Computed values

| Crystal | Space group | Case | Theory | Remark | Result | observed |
|---|---|---|---|---|---|---|
| MgPd₅ | Cmmm | +2.4% equibiaxial strain in (001), other strain components zero | EAM (force field) | without LO-TO splitting | highest zone-center phonon frequency 312 cm-1 | - |
| AgInS2 | C2/m | - | TASK | - | computed band gap 2.26 eV | AgInS2 (I-42d): band gap = 1.86 eV (300 K, polarized electroreflectance) |
| GaB3Sb2As2 | Cm | -1% uniaxial strain along [010] | DFT-r2SCAN | - | volume 17.9 Å³/atom | - |
| Ba₂AuO₄ | I4/mmm | - | DFT-HSE06 | - | lowest optical phonon at the zone centre (negative if imaginary) 83.35 cm⁻¹ | - |
| LiScSe₂ | P3̄m1 | - | DFT-PBEsol | - | formation energy -1.61 eV/atom | - |
| Lu₃BiSb₂O₆ | C2/m | - | DFT-PBEsol | - | volume 16.8 Å³/atom | - |
| B₂PSb | R3m | - | DFT-PBEsol | - | lowest optical phonon at the zone centre (negative if imaginary) 82.00 cm⁻¹ | - |
| Au₃SbSe₄ | I4̄2m | - | DFT-PBEsol | - | formation energy 0.06 eV/atom | - |
| Mg₃Sc₂ | R3̄m | - | SevenNet-l3i5 (machine-learned potential) | without LO-TO splitting | highest zone-center phonon frequency 238 cm-1 | - |
| NiSiGe | Pmn2₁ | - | DFT-r2SCAN | without LO-TO splitting | highest zone-center phonon frequency 384 cm-1 | - |
| PtS | P42/mmc | -1% uniaxial strain along [100] | PBEsol0+SOC | without LO-TO splitting | highest zone-center phonon frequency 496 cm-1 | - |
| SnSi3 | P-3m1 | +1.5% uniaxial strain along [0001] | PET-OMAD-S (machine-learned potential) | - | mean lattice thermal conductivity at 300 K 30.98 W/(m K); lattice thermal conductivity across the c axis at 300 K 36.39 W/(m K); lattice thermal conductivity along the c axis at 300 K 20.14 W/(m K); mean lattice thermal conductivity at 300 K with a single isotope of each element 33.97 W/(m K) | - |
| BaSr2ZrAl2O9 | P-3m1 | +1% biaxial strain in the (0001) plane, other dimensions held | HSE12+SOC | - | density of states within about 0.4 eV of the Fermi level 0.350 states/eV per atom; energy relative to the unstrained cell 2.780 meV/atom; mean in-plane stress, positive in tension 3.667 GPa | - |
| Fe7Ga | I4/mmm | +3% biaxial strain in the (110) plane | DFT-HSE06 | - | net magnetic moment 2.54 μB/atom | - |
| Mg₂Cd₂Sn₂Se₅S | Cm | - | PET-OMat-S (machine-learned potential) | - | volume 23.8 Å³/atom | - |
| CaRhAl₅ | P4/mmm | - | DFT-HSE06 | - | computed band gap 0.00 eV | - |
| TiTaCo₂Si₂ | Amm2 | -2.4% (010) biaxial strain | PET-OMat-S (machine-learned potential) | - | energy relative to the unstrained cell 3.780 meV/atom; mean in-plane stress, positive in tension -1.291 GPa | - |
| AuBiS₂ | R3̄m | - | PET-OMAD-S (machine-learned potential) | - | bulk modulus 50 GPa | - |
| IrPdCuAl | F-43m | +1% uniaxial strain along [110] | LDA (VWN) | - | computed band gap 0.00 eV | - |
| RbMgBiBr₆ | P312 | keeping the CsMgBiBr₆ lattice | AM05 | doubtful: it relaxed to a cell whose proportions differ from the given one's by over 8% | computed smallest direct gap 3.435 eV | - |
| Cd3ZnIn2 | P4/mmm | - | PET-OMat-S (machine-learned potential) | doubtful: it relaxed to a cell whose proportions differ from the given one's by over 8%; without LO-TO splitting | highest zone-center phonon frequency 115 cm-1 | - |
| Hf₃TiC₂Si₂ | P3m1 | - | DFT-PBEsol | - | bulk modulus 172 GPa | - |
| HfRu₃B | Pm3̄m | - | DFT-PBEsol | - | volume 13.5 Å³/atom | - |
| TlCd₂BO₃BrCl | R3 | - | DFT-HSE06 | - | volume 26.2 Å³/atom | - |